ordered ZnTe0.25Se0.75 (P-43m) was studied in DFT-PBEsol, where its atomic volume equals 23.7 Å³ per atom.
Within PET-OMAD-S (machine-learned potential), Ge2Bi2Te5 (Cm) (+2% biaxial strain parallel to (010)) is found to have an atomic volume of 32.5 Å³ per atom.
Within GFN1-xTB (tight binding), Hf2Ti5N7 (C2/m) (C2/m order with 43% unlike pairs) is found to have an atomic volume of 9.5 Å³ per atom.
Al8AsP3Sb4 (R3m) was studied in SevenNet-0 (machine-learned potential), where its atomic volume equals 25.2 Å³ per atom.
Within MACE-MPA-0 (machine-learned potential), V4Zn5 (I4/mmm) (+1.6% biaxial strain in the (001) plane) is found to have an atomic volume of 14.1 Å³ per atom. Experiment gives unstrained V4Zn5 (I4/mmm) a volume of 14.22 Å³/atom (diffraction).
HfZr3WC5 (R3m) (-1.5% [11-20] uniaxial strain) was studied in DFT-PBEsol, where its atomic volume equals 11.9 Å³ per atom.
AlN (P63/mmc) was studied in DFT (LDA), where its atomic volume equals 14.6 Å³ per atom. Measurements on AlN (P63mc) find a volume of 10.43 Å³/atom (diffraction).
HfZr (Cmmm) (at 1.5 GPa) was studied in RPBE, where its atomic volume equals 22.8 Å³ per atom.